With PBEsol, we obtain for LaYAl2O6 in Imm2 (+1.8% shear strain between [001] and [100]) an average electron effective mass of 0.81 m0.

With HSE06@PBE, we obtain for a 2D form of Ge₄SSeTe₂ (biaxial in-plane strain ε = +0.8%) a valence band maximum below the vacuum level of 4.69 eV.

With r²SCAN, we obtain for cubic NbHgPb₃P₄ in P4̄3m, cubic (under 8 GPa pressure) a density of electronic states g(E) within roughly 0.2 eV on either side of the Fermi level of 0.376 states/eV per atom.

In the lab, BaBiO3 (C2/m) shows a volume of 16.42 Å³/atom (diffraction). With MACE-MPA-0 (machine-learned potential), we obtain for cubic perovskite barium bismuthate a V/N of 17.3 A^3/atom.

With WC, we obtain for W4MoN5 in P-6m2 (remark: doubtful: it includes the strain energy of another functional's geometry) an E_f of -0.32 eV per atom.

With PBEsol, we obtain for monoclinic Cd₆S₃Se₂Te in P2/m, monoclinic a V/N of 22.3 A^3/atom.

With PBE, we obtain for cubic Co₃Ir in Pm3̄m, cubic (lattice fixed to that of TaCo₃) a net magnetic moment μ of 1.32 μB per atom.

With PBE, we obtain for rhombohedral zinc metastannate in R3̄, rhombohedral (lattice fixed to that of ZnGeO₃) a K_0 of 281 GPa.

When unstrained GaPO4 (P3121) is measured, the band gap is 7.1 eV. With PBE, we obtain for alpha-cristobalite gallium phosphate (under uniaxial strain of +0.8% in the [010] direction) a calculated smallest direct gap of 4.597 eV.

With PBE, we obtain for orthorhombic TiPbSc₂O₆ in Pmn2₁, orthorhombic (lattice fixed to that of Sc₂PbZrO₆) a mean nearest-neighbour distance of 2.048 Å and an average Ti-site bond length (6 nearest neighbors) of 2.067 Å.

Calculations on orthorhombic WRuO₅ in Amm2, orthorhombic ((100) in-plane biaxial strain of +0.75%) with WC (remark: doubtful: it includes the strain energy of another functional's geometry) yield an E_strained − E_unstrained of -0.010 meV/atom.

In the lab, unstrained AlP (F-43m) shows a smallest direct gap of 3.55 eV (300 K). Calculations on B3 aluminum phosphide (under biaxial strain of +3% in the (111) plane, other dimensions fixed) with PBEsol yield a calculated smallest direct gap of 2.484 eV.